Simulation summary

With TASK, we obtain for monoclinic ScInAl2N4 [P2/m] (remark: doubtful) a me* of 0.59 m₀.
With GGA-PBEsol, we obtain for monoclinic LuScIn4S8 [C2/m] (-2% biaxial strain in the (010) plane) an electronic density of states near the Fermi level (within about 0.4 eV) of 0.379 states/eV per atom, a strain energy per atom of 4.124 meV/atom and a direction-averaged in-plane stress σip (positive for tension) of -1.335 GPa.
Calculations on monoclinic CuZnScSe3 [Cm] with r²SCAN (remark: doubtful) yield a me* of 0.89 m₀.
With DFT-LDA, we obtain for monoclinic SiGe5N8 [Cc] (remark: doubtful: it includes the strain energy of another functional's geometry) an E_mix (ref. Si3N4 and Ge3N4, both P31c) of -2.081 meV/atom.
With OFR2, we obtain for orthorhombic Mo2VSi6 [C222] an electronic density of states near the Fermi level (within about 0.2 eV) of 0.315 states/eV per atom.
With GGA-PBEsol, we obtain for orthorhombic IrNi5 [Cmmm] (-2.25% biaxial strain in the (010) plane) an electronic density of states near the Fermi level (within about 0.2 eV) of 1.704 states/eV per atom, a spin polarization ratio near the Fermi energy of -27.18 %, a maximum local spin moment of 0.575 Bohr magnetons, a strain energy per atom of 11.94 meV/atom and a direction-averaged in-plane stress σip (positive for tension) of -7.952 GPa.
Calculations on rhombohedral KAuF6 [R-3] with SevenNet-0+D3(BJ) (machine-learned potential) yield a G_Hill of 8.10 GPa, an E_Hill of 21.14 GPa, an elastic tensor component C11 of 37.30 GPa, an elastic tensor component C12 of 16.64 GPa, an elastic tensor component C13 of 9.78 GPa and an elastic tensor component C33 of 23.07 GPa.
Experimentally, BaSi2 (orthorhombic, Pnma) has a highest zone-centre phonon of 486 cm⁻¹ (film, Raman microscopy). Calculations on EuGe2-type BaSi2 (-1.2% uniaxial strain along [0001]) with r²SCAN (remark: without LO-TO splitting) yield a maximum zone-center phonon frequency (no LO-TO splitting) of 402 1/cm.
With DFT-LDA, we obtain for TiSeHI [R3m] a lowest zone-center optical phonon frequency (negative if imaginary) of 113.0 1/cm.
With HISS, we obtain for tetragonal MgNi2Ga [P4/mmm] (remark: doubtful: it relaxed to a cell whose proportions differ from the given one's by over 8%) a Debye temperature ΘD from the average sound velocity of 385.7 K.
Calculations on monoclinic Sc3HF2Br3I3 [Cm] with HSE06+D3(BJ) yield a volume of 21.6 Å3/atom.
Calculations on rhombohedral CaYB2O6 [R-3] with HISS (remark: doubtful: the average over energy may be far from the value at the Fermi level itself, and can even change the other way) yield an electronic density of states near the Fermi level (within about 0.2 eV) of 0.578 states/eV per atom.
With GGA-PBEsol, we obtain for orthorhombic TaMo3 [Immm] (+3% shear strain between [010] and [001]) a calculated energy gap of 0.00 eV.
Calculations on cubic Mg4SSe3 [Pm-3m] (at 3 GPa) with LDA (VWN) yield a calculated minimum direct energy gap of 1.845 eV.
With HSE, we obtain for orthorhombic NdSF [Cmme] a total magnetic moment per atom of 0.00 μB/atom.
Calculations on Co2HfSi2 [I4/mmm] with HSE12s yield a volume of 12.9 Å3/atom.
Calculations on VWSi2C4 [P3m1] with r²SCAN yield an electronic density of states near the Fermi level (within about 0.2 eV) of 0.308 states/eV per atom.
With GGA-PBEsol, we obtain for rhombohedral Ba3Mg3SbAs2H3 [R3] a calculated energy gap of 1.43 eV.
With PET-OMat-S (machine-learned potential), we obtain for rhombohedral Ga2Al2AsSb3 [R3m] an elastic tensor component C44 of 25.98 GPa, a Poisson's ratio from the Hill-averaged bulk and shear moduli of 0.253, an empirically estimated Vickers hardness of 4.395 GPa, a polycrystalline longitudinal sound velocity of 4.375 km s⁻¹, a polycrystalline transverse sound velocity of 2.516 km s⁻¹ and a Debye temperature ΘD from the average sound velocity of 272.0 K.
Calculations on γ-MoC (+1% biaxial strain in the (10-10) plane) with GGA-PBEsol (remark: without LO-TO splitting) yield a maximum zone-center phonon frequency (no LO-TO splitting) of 598 1/cm.
Calculations on tetragonal HfGeN2O [I4mm] with GGA-PBEsol yield a G_Hill of 34.24 GPa, an E_Hill of 95.42 GPa, an elastic tensor component C11 of 169.6 GPa, an elastic tensor component C12 of 160.8 GPa, an elastic tensor component C13 of 97.20 GPa and an elastic tensor component C33 of 301.9 GPa.
Calculations on tetragonal Fr2KInH2F4 [I4/mmm] with GGA-PBEsol yield an enthalpy of formation of -1.91 eV per atom.
With rev-vdW-DF2, we obtain for Rb2CaCdF6 [Fm-3m] a me* of 0.54 m₀.
Calculations on trigonal RbMgSbCl6 [P312] with MS-B86bl yield a volume of 34.5 Å3/atom.